{"compound": "ZnIn2Se4", "space_group": "I-4", "system": "-1% biaxial strain in the (001) plane", "method": "PET-OMAD-S (machine-learned potential)", "volume per atom [A^3/atom]": 26, "experimental value": "unstrained ZnIn2Se4 (I-4): volume 26.60 Å³/atom (diffraction)"}
{"compound": "VHfSe₂Te₂", "system": "freestanding sheet, on the lattice of HfTaSe2Te2", "method": "DFT (PBEsol)", "remark": "doubtful", "E_vac − EF [eV]": 4.9}
{"compound": "cubic TiC", "method": "PW91", "formation energy [eV/atom]": -0.9, "experimental value": "formation enthalpy -43.9 kcal/mol, or -0.952 eV/atom (cubic face-centered)"}
{"compound": "Ge₂Si₂C", "space_group": "R3m", "system": "-1% biaxial strain in the (0001) plane", "method": "GFN1-xTB (tight binding)", "DOS near EF (about ±0.2 eV) [states/eV per atom]": 0.170, "strain energy Es [meV atom⁻¹]": 2.118, "average in-plane normal stress (+ tensile, − compressive) [GPa]": -1.733}
{"compound": "MAX-phase Ti₂CGe", "system": "+3% uniaxial strain along [0001], other dimensions held", "method": "DFT (PBEsol)", "strain energy Es [meV atom⁻¹]": 9.280, "uniaxial normal stress (compression negative) [GPa]": 8.503}
{"compound": "ordered Sn₀.₂₅Si₀.₇₅", "space_group": "R3m", "system": "on the lattice of GeSi3", "method": "DFT (PBE)", "G_Hill [GPa]": 42.24, "E_VRH [GPa]": 112.7, "C11 [GPa]": 171.4, "C12 [GPa]": 88.80, "C13 [GPa]": 74.63, "C33 [GPa]": 202.0}
{"compound": "stannite-type SnCdCu₂Se₄", "system": "at 4 GPa", "method": "r2SCAN meta-GGA", "a-axis lattice constant [Å]": 5.749, "unit-cell edge length c [Å]": 11.23, "theoretical density [g/cm^3]": 6.029, "nearest-neighbor distance averaged over all atoms [Å]": 2.424, "distance from selenium to the closest atom in its first coordination shell [Å]": 2.372, "longest Se–X distance (X = first-shell neighbor) [Å]": 2.613, "experimental value": "SnCdCu2Se4 (tetragonal, I-42m) at ambient pressure: a = 5.832 Å, density 5.75 g/cm³ (experimental density)"}
{"compound": "TiZrMoHfO₈", "space_group": "P2", "method": "HSE06 hybrid DFT", "net spin moment [μB/atom]": 0.2}
{"compound": "PdNi7Ge4Si4", "space_group": "Pm", "system": "+0.75% biaxial strain in the (001) plane", "method": "r2SCAN meta-GGA", "DOS near EF (about ±0.4 eV) [states/eV per atom]": 0.298, "strain energy Es [meV atom⁻¹]": 0.935, "average in-plane normal stress (+ tensile, − compressive) [GPa]": 1.562}
{"compound": "Zr₇C₃N₄", "space_group": "C2/m", "system": "+0.8% biaxial strain in the (001) plane", "method": "DFT (PBE)", "longest N–X distance (X = first-shell neighbor) [Å]": 2.365, "strain perpendicular to the (001) plane [%]": -0.449}
{"compound": "GeSi₂O₆", "space_group": "C2", "system": "-2.4% uniaxial strain along [100]", "method": "PET-OMat-S (machine-learned potential)", "volume per atom [A^3/atom]": 13}
{"compound": "Al4P3As", "space_group": "Pm", "method": "WC", "remark": "doubtful", "average electron effective mass [m_0]": 0.32}
{"compound": "InAlSc₃YAs₆", "space_group": "Pmm2", "method": "DFT (PBEsol)", "theoretical density [g/cm^3]": 5.378, "nearest-neighbor distance averaged over all atoms [Å]": 2.720, "a-axis lattice constant [Å]": 3.894, "length of lattice vector b [Å]": 5.538, "unit-cell edge length c [Å]": 11.67, "average As-site bond length (6 nearest neighbors) [Å]": 2.759}
{"compound": "MoLa₂SbSe₂", "space_group": "P-4m2", "method": "LDA (VWN)", "DOS near EF (about ±0.2 eV) [states/eV per atom]": 0.851}
{"compound": "β-GaSe", "space_group": "P63/mmc", "method": "HSE06@PBE", "calculated Eg (direct) [eV]": 1.596, "experimental value": "smallest direct gap 1.97 eV (powder, diffuse reflectance)"}
{"compound": "Ba2PbO4", "space_group": "Pbam", "system": "on the lattice of Sr2PbO4", "method": "r2SCAN meta-GGA", "calculated Eg (direct) [eV]": 2.317}
{"compound": "Co2NiSi6", "space_group": "Immm", "method": "MACE-MPA-0 (machine-learned potential)", "volume per atom [A^3/atom]": 13}
{"compound": "ordered In₀.₅Ga₀.₅N", "space_group": "R3m", "system": "+1% uniaxial strain along [0001], other dimensions held", "method": "DFT (PBEsol)", "remark": "doubtful: the gap is so narrow that the bands may be crossed or inverted", "calculated Eg [eV]": 0.1, "experimental value": "In0.5Ga0.5N (alloy, wurtzite, P63mc): band gap 1.75 eV (film, 295 K, optical absorption)"}
{"compound": "InCuTe₂", "space_group": "C2/m", "system": "+0.5% biaxial strain in the (100) plane", "method": "LDA (VWN)", "DOS near EF (about ±0.2 eV) [states/eV per atom]": 0.665, "avg. Fermi velocity vF [10⁵ m/s]": 5.790}
{"compound": "NiPdPtCo", "space_group": "Pmmm", "method": "vdW-DF-cx", "DOS near EF (about ±0.2 eV) [states/eV per atom]": 1.433, "avg. Fermi velocity vF [10⁵ m/s]": 2.652, "near-EF spin polarization [%]": -70.30, "largest on-site spin moment [Bohr magnetons]": 1.845}
{"compound": "Bi₂ScBO₆", "space_group": "R3", "method": "PET-OMat-S (machine-learned potential)", "G_Hill [GPa]": 29.91, "E_VRH [GPa]": 78.30, "C11 [GPa]": 177.5, "C12 [GPa]": 90.19, "C13 [GPa]": 33.94, "C33 [GPa]": 60.74}
{"compound": "ordered ReS₀.₅Se₀.₅Te", "space_group": "P3m1", "method": "vdW-DF", "DOS near EF (about ±0.2 eV) [states/eV per atom]": 0.880}
{"compound": "ordered Sc₀.₆In₀.₄N", "space_group": "R-3m", "system": "+1.5% biaxial strain in the (0001) plane, other dimensions held", "method": "HSE06 hybrid DFT", "calculated Eg [eV]": 2.4}
{"compound": "ordered Hf₀.₅Zr₀.₅O₂", "space_group": "P2₁/m", "method": "vdW-DF-cx", "volume per atom [A^3/atom]": 11}